Q: What does r²SCAN give for GdTe (Fm-3m)?
A: The formation energy per atom is -1.56 eV/atom.

In the lab, Cu2ZnSnS4 (I-4) shows a formation enthalpy of -468 kJ/mol (at 298 K, by reaction calorimetry from simple sulphides).
Task: estimate the r²SCAN result for wurtzite-stannite Cu2ZnSnS4.
Answer: formation energy per atom -0.57 eV/atom

Task: estimate the r²SCAN result for pyroxene-type BiGaO3.
Answer: formation energy per atom -1.69 eV/atom

Q: What does DFT-LDA give for orthorhombic B3 Cr2 (No. 63)?
A: The formation energy per atom is -0.49 eV/atom.

When BeSO4 (I-4) is measured, the formation enthalpy is -1196 kJ/mol (298 K).
Q: What does r2SCAN+rVV10 give for BeSO4 (I-4)?
A: The formation energy per atom is -2.02 eV/atom.

Q: What does HSE give for ZrTi2N4 (Cmcm)?
A: The formation energy per atom is -1.61 eV/atom.

Task: estimate the r2SCAN+U result for monoclinic Ce1 Cl1 O4 V1 (No. 12).
Answer: formation energy per atom -2.82 eV/atom

Q: What does GGA-PBEsol give for tetragonal Pr5 Si4 (No. 92)?
A: The formation energy per atom is -0.70 eV/atom.